crystal & symmetry & system & method & remark & result & measured \\
\hline
Fe3 Ir1 & Fm$\bar{3}$m, cubic & - & r2SCAN meta-GGA & - & hyperbolic bandwidth 0.00 eV; C* value in CIELAB colour space 8; L* 80; a* value -2; color coordinate b* 8; lowest plasma energy ħω_p over all polarisations 5.56 eV & - \\
Ba2 Cu2 O3 & C2/m, monoclinic & - & HSE06 hybrid DFT & - & theoretical E$_g$ (direct) 3.70 eV; crystallographic density D$_x$ 5.00 g cm⁻³; E$_{compound}$ − E$_{competing}$ phases -1 meV per atom & - \\
Co5 Ga6 & Immm, orthorhombic & gap: HSE06 & an index that was given by hand & with an index that was given by hand & mask's best-focus shift between two pitches 5.5 nm; absorber thickness for OD = 3 at λ = 193 nm 46 nm; dense L/S contrast of the mask 96.1 %; real part of the film's complex refractive index at 193 nm 2.26 & - \\
Pd3 Sn4 & C2/m, monoclinic & - & r2SCAN meta-GGA & - & crystallographic density D$_x$ 9.15 g cm⁻³; E$_{compound}$ − E$_{competing}$ phases 8 meV per atom; atomisation energy per atom 4.04 eV atom⁻¹; DOS at E$_F$ 0.32 per eV per atom & - \\
Ba1 Pd2 Sc1 & Pmmn, orthorhombic & - & r2SCAN+rVV10 & - & volume per atom 26.0 Å3/atom & - \\
Ga1 La1 O1 Se2 & Pca2$_1$, orthorhombic & temperature: 900, bands: hse06, doping: 19 & r2SCAN's bands fitted to HSE06's (with spin-orbit coupling) & - & bandgap of the input band structure (HSE06 with spin-orbit coupling, negative if the bands overlap) 2.46 eV & - \\
ilmenite magnesium metastannate & - & temperature: 300 & Boltzmann equation in PET-OMAD, on a structure that the potential relaxed and DFT didn't & - & ratio of coherences' conductivity κ$_C$ to total lattice thermal conductivity at room temperature (Boltzmann equation, machine-learned force field) 2.50 %; Γ$_{4ph}$/Γ$_{total}$ of heat-carrying modes (300 K, BTE, ML potential) 3.8 %; phonon mean-free-path at a normalised accumulated thermal conductivity of 0.5 at room temperature (Peierls–Boltzmann equation, ML interatomic potential) 66.7 nm; lattice thermal conductivity κ$_a$ at room temperature (Boltzmann transport, ML potential) 12.10 W m-1 K-1; b-axis lattice thermal conductivity at room temperature (machine-learned interatomic potential, phonon BTE) 12.10 W m-1 K-1; κ$_L$,c(300 K) from MLIP + phonon BTE 11.70 W m-1 K-1 & MgSnO3 (phase not stated): thermal conductivity 7.61 W/(m K) (317.3 K, bulk density 5.18 g/cm3, water absorption 0.26%) \\
LiNbO3-type zinc metatitanate & R3c, rhombohedral & - & r2SCAN meta-GGA & - & bulk modulus 195 GPa & - \\
Hf3 N4 Sc1 & Pm$\bar{3}$m, cubic & - & G0W0 from r2SCAN & - & excited-electron lifetime at 2 eV from one-shot GW 6.9 fs; electron inelastic mean free path λ at 2 eV in the G0W0 approximation 6.0 nm; electron inelastic mean free path λ at 5 eV in the G0W0 approximation 1.08 nm; inelastic lifetime τ of 2 eV holes in the G0W0 approximation 6.9 fs; hot-hole inelastic mean free path λ$_h$ at 2 eV from one-shot GW 6.6 nm & - \\
antiperovskite Nd$_3$InC & - & - & r2SCAN+rVV10 & - & crystallographic density D$_x$ 6.96 g cm⁻³; E$_{compound}$ − E$_{competing}$ phases -34 meV per atom; DOS at E$_F$ 0.30 per eV per atom & - \\
ScGe2 & Cmmm & - & r2SCAN meta-GGA & - & magnetization M 0.00 μB/atom & - \\
(010) La4 Mg1 O12 Ti3 surface & P$\bar{1}$, triclinic & - & r2SCAN meta-GGA & - & specific surface energy 1.27 J m-2 & - \\
As1 In1 S3 & Cmc2$_1$, orthorhombic & - & HSE06+D3 & with a line 67% as strong at 89 cm⁻¹ & position of the strongest Raman peak (HSE06) 164 cm-1 & - \\
Al1 In1 O3 & P6$_3$/mmc, hexagonal & temperature: 300, carriers: holes, doping: 19 & r2SCAN meta-GGA & - & p-type power factor anisotropy at room temperature (AMSET, best-axis peak over worst-axis value at the same doping) 2.2; dimensionless figure of merit at room temperature, optimized over hole concentration, for an assumed phonon thermal conductivity 0.29; hole deformation potential 1.1 eV; optical dielectric constant (AMSET input) 3.6; ε$_s$ (AMSET input) 9.9 & - \\
AuZnGa & F-43m & - & r2SCAN meta-GGA & - & net transport spin polarization along the majority-spin direction 0.00 %; minimum plasma energy ħω_p over all directions 8.75 eV; intraband plasma frequency maximised over crystal directions 8.75 eV; ρλ product 8.5 10⁻¹⁶ Ω m²; ρλ figure of merit along the optimum axis 8.5 10⁻¹⁶ Ω m²; ρλ figure of merit along the least favorable axis 8.5 10⁻¹⁶ Ω m² & - \\
orthorhombic chromium molybdate & Pbcn, orthorhombic & - & r2SCAN+U & - & maximum magnetic moment on an individual atom 2.36 μ_B; magnetization 0.00 T; min(E$_{non}$-FM) − E$_{FM}$ -9 meV per magnetic atom & - \\
Mg2 O8 Sn3 & P6$_3$mc, hexagonal & - & Boltzmann equation in r2SCAN+U & - & fraction of the lattice thermal conductivity from wave-like tunneling at room temperature in r2SCAN with a Hubbard U correction 3.18 %; ratio of maximum to minimum directional lattice thermal conductivity at room temperature from the Boltzmann transport equation with r2SCAN+U 1.95; lattice thermal conductivity along the least conductive direction at room temperature (BTE, r2SCAN+U) 7.28 W m-1 K-1; average frequency-normalised phonon broadening at room temperature at the r2SCAN+U level 1.3 %; average lattice thermal conductivity at room temperature from the Boltzmann transport equation with r2SCAN+U 11.91 W m-1 K-1 & - \\
(110) zincblende mercury telluride surface & - & - & r2SCAN+rVV10 & - & specific surface energy 0.26 J m-2 & - \\
TiGe2 & Cmcm & no spin & r2SCAN meta-GGA & - & volume per atom 16.1 Å3/atom & TiGe2 (Fddd): volume 15.97 Å³/atom (diffraction) \\
(102) Pt1 Sc3 Si3 surface & Pnma, orthorhombic & - & r2SCAN meta-GGA & - & specific surface energy 1.66 J m-2 & - \\
Ba1 Ho2 O5 Pd1 & P4/mbm, tetragonal & - & PBEsol, with the gap widened to HSE06's & 4f levels left out & high-frequency dielectric constant with the band gap corrected to the HSE06 value 4.7; static dielectric constant ε$_0$ with a scissor correction to the HSE06 gap 32.8 & - \\
zirconium cobalt hydride & Cmcm, orthorhombic & - & r2SCAN+DMFT at 600 K with a fixed double counting, paramagnetic, from the conductivity under 0.5 eV & - & ħω_p (DMFT, σ(ω) integrated from 0 to 0.5 eV) 3.67 eV & - \\
Ag1 Cu2 Se4 Ta1 & P$\bar{4}$2m, tetragonal & temperature: 300, mass of: Ag, mass: 300.0 & Boltzmann equation in r2SCAN+rVV10, with Ag's mass set to 300 & - & wave-like tunneling fraction of the lattice thermal conductivity at room temperature from the Boltzmann transport equation in r2SCAN with the mass of one element altered 2.00 %; relative weight of four-phonon processes in the scattering of heat-conducting phonons at room temperature after changing the mass of one atomic species (r2SCAN Boltzmann transport) 16.0 %; mean free path Λ$_{50}$ at which the normalized cumulative κ$_{lat}$ reaches 0.5 (r²SCAN BTE, one element's mass modified, T = 300 K) 121.8 nm; a-axis lattice thermal conductivity κ$_{lat}$ at room temperature with mass substitution on one element (r2SCAN, phonon BTE) 2.69 W m-1 K-1; b-direction κ$_{ph}$ at room temperature from the Peierls–Boltzmann equation at the r²SCAN level, with one element assigned a different atomic mass 2.69 W m-1 K-1; lattice thermal conductivity along the c axis at room temperature (BTE, r2SCAN, one element's mass modified) 2.34 W m-1 K-1 & - \\
trigonal tellurium & P3$_1$21, trigonal & - & r2SCAN+rVV10, at 300 K with vibrations & - & vibrationally corrected r²SCAN volume at room temperature 34.87 Å3/atom & volume 33.99 Å³/atom (diffraction) \\
Al1 Na1 Te2 & I4/mcm, tetragonal & - & r2SCAN+rVV10 & - & magnetization M 0.00 μB/atom & - \\
Ca1 Si1 Zn1 & P6$_3$/mmc, hexagonal & - & phonons alone in r2SCAN, at 300 K & - & electron MFP at room temperature 17.7 nm; phonon-limited electrical resistivity at room temperature (r2SCAN, including any spin-orbit correction) 80.39 μΩ cm & - \\
HgTeO4 & C2/c & - & r2SCAN with the gap of HSE06, with independent particles & - & largest principal refractive index in the long-wavelength limit 1.94; effective single-oscillator energy 8.5 eV & - \\
ThPd4 & Imma & - & r2SCAN meta-GGA & - & volume per atom 17.8 Å3/atom & - \\
Zr5Al2C3 & R-3m & - & GGA-PBEsol & - & phonon-limited electrical resistivity at room temperature in the lowest-resistivity direction 17.62 μΩ cm; resistivity anisotropy ρ$_{max}$/ρ$_{min}$ 7.56; phonon-limited electrical resistivity at 77 K from the Ziman formula 3.37 μΩ cm; temperature coefficient of resistivity (TCR) due to electron-phonon scattering at room temperature 0.391 % per K; Drude scattering time τ at room temperature 16.9 fs; plasma frequency (PBEsol) 3.41 eV & - \\
Ge2 Ni3 Zr1 & Pnma, orthorhombic & - & r2SCAN meta-GGA & - & bulk modulus 158 GPa & - \\
Mo3 Nd2 O12 & C2/c, monoclinic & - & r2SCAN with the gap of HSE06, with independent particles & - & k$_{film}$(193 nm) 1.20; real part of the film's complex refractive index at 193 nm 2.30 & - \\
Ba4 O9 Ta2 & P$\bar{6}$2m, hexagonal & - & r2SCANh & - & formation energy per atom -3.22 eV atom⁻¹ & - \\